First-principles data

We ran r²SCAN+D3(BJ) on trigonal HgSbP [P3m1] and found that its lattice constant a is 3.694 Å, its lattice constant c is 7.283 Å, its density is 6.817 g/cm³, its mean distance to the nearest neighbour is 2.859 Å and its mean distance from Sb to its 3 nearest neighbours is 2.565 Å. When La2Zn2PSbO2 [P4mm] is calculated with r2SCAN, the lattice constant a is 4.125 Å, the lattice constant c is 9.294 Å, the density is 6.230 g/cm³, the mean distance to the nearest neighbour is 2.469 Å, the shortest distance from La to its first shell of neighbours is 2.382 Å and the longest distance from La to its first shell of neighbours is 2.392 Å. When rhombohedral CdCN2 [R-3m] is calculated with r2SCAN, the lattice constant a is 3.547 Å, the lattice constant c is 14.55 Å, the density is 4.790 g/cm³ and the mean distance to the nearest neighbour is 1.514 Å. Experimentally, it has a = 3.532, c = 14.555 Å (diffraction). When monoclinic ordered Sc0.4In0.2Al0.4N [C2/m] is calculated with r2SCAN, the lattice constant a is 10.15 Å, the lattice constant b is 3.107 Å, the lattice constant c is 7.624 Å, the density is 5.223 g/cm³, the mean distance to the nearest neighbour is 2.095 Å and the β of the conventional cell is 119.6 °.